Calculated properties

LDA gives TlAg2AuS2 (space group C2/c) a mean electron effective mass of 0.35 m_e.

PET-OMat-S+D3(BJ) (machine-learned potential) gives La2O3 (space group Pnma) (+1% biaxial strain in the (100) plane) a volume of 15.8 Å³/atom. Measurements on unstrained La2O3 (Ia-3) find a volume of 18.62 Å³/atom (diffraction).

PBEsol predicts that Ba2HfTaO6 (space group P4/mmm) (-1% biaxial strain in the (110) plane) has a density of states within about 0.2 eV of the Fermi level of 0.223 states/eV per atom, an energy relative to the unstrained cell of 3.863 meV/atom and a mean in-plane stress, positive in tension of -4.252 GPa.

rev-vdW-DF2 gives Hf6AlGaP (space group P-6) a density of states within about 0.2 eV of the Fermi level of 0.600 states/eV per atom.

HSE12s gives hexagonal close-packed lanthanum metal an elastic Debye temperature of 142.0 K. In the lab, La (double hcp (α), P63/mmc) shows a Debye temperature of 142 K (0 K).

r²SCAN gives Ni2GaSnAl (space group P21/m) a density of 7.401 g/cm³, a mean distance to the nearest neighbour of 2.447 Å, a lattice constant a of 4.986 Å, a lattice constant b of 4.107 Å, a lattice constant c of 7.294 Å and a β of the conventional cell of 91.03 °.

HSE06 gives In3Se3S (space group R-3m) a volume of 26.7 Å³/atom.

rev-vdW-DF2 gives WSSe (space group P3m1) (P3m1 order with 20% unlike pairs) a formation energy of -0.75 eV/atom.

PET-OMat-S (machine-learned potential) predicts that Ir2NiSi2 (space group P3m1) has a shear modulus (Hill average) of 25.88 GPa, a Young's modulus (Hill average) of 74.09 GPa, an elastic constant C11 of 186.6 GPa, an elastic constant C12 of 162.7 GPa, an elastic constant C13 of 178.9 GPa and an elastic constant C33 of 268.4 GPa.

GFN1-xTB (tight binding) predicts that In4GaP4Bi (space group R3m) has a volume of 28.1 Å³/atom.

HSE06 gives ordered CoSe0.5S0.5 (space group P-3m1) a computed band gap of 0.00 eV.

vdW-DF-C09 gives Ni3PtAg5 (space group Imm2) (no spin) a density of states within about 0.4 eV of the Fermi level of 1.159 states/eV per atom.

r²SCAN gives SrGaTaO5 (space group C2/c) (+1.5% uniaxial strain along [010]) a volume of 13.8 Å³/atom.

LDA predicts that KNaTa2O6 (space group Amm2) (+3% biaxial strain in the (001) plane) has a computed band gap of 1.93 eV.

LDA predicts that Ge7SiC8 (space group R3m) (at 0.5 GPa) has a density of states within about 0.4 eV of the Fermi level of 0.154 states/eV per atom.

r²SCAN+D3(BJ) gives WHfS4 (space group P-6m2) a formation energy of -1.23 eV/atom.

MACE-MPA-0 (machine-learned potential) predicts that AgHgAl2O4 (space group P-6m2) has a shear modulus (Hill average) of 44.85 GPa, a Young's modulus (Hill average) of 118.8 GPa, an elastic constant C11 of 265.6 GPa, an elastic constant C12 of 97.68 GPa, an elastic constant C13 of 29.13 GPa and an elastic constant C33 of 199.9 GPa.

PBEsol+D3(BJ) gives Cu2InAlO4 (space group P2/m) (at 4.5 GPa) a volume of 11.2 Å³/atom.

rMS-RPBEl predicts that Hf8NiPd (space group P4/mmm) (+2% uniaxial strain along [110]) has a computed band gap of 0.00 eV.

MACE-MPA-0 (machine-learned potential) predicts that Pt2GaS3 (space group Cm) (remark: without LO-TO splitting) has a highest zone-center phonon frequency of 413 cm-1.

TM predicts that Ru2FeAl (space group Fm-3m) (+1.6% biaxial strain in the (110) plane) (remark: not the ground state) has a net magnetic moment of 0.78 μB/atom.

PBEsol gives NbW3Mo (space group Fmm2) (+2% uniaxial strain along [010]) a volume of 16.1 Å³/atom.

HSE06 gives SrNi3B (space group Imma) an elastic Debye temperature of 370.9 K.

r²SCAN predicts that SnCdSSe (space group P2/m) (-1.6% biaxial strain in the (001) plane) has an onset of strong absorption (10 per μm) of 1.484 eV, a reflectance at 589 nm of 47.77 %, a refractive index at 589 nm of 4.003, a refractive index at 193 nm of 1.135 and an extinction coefficient at 193 nm of 1.885.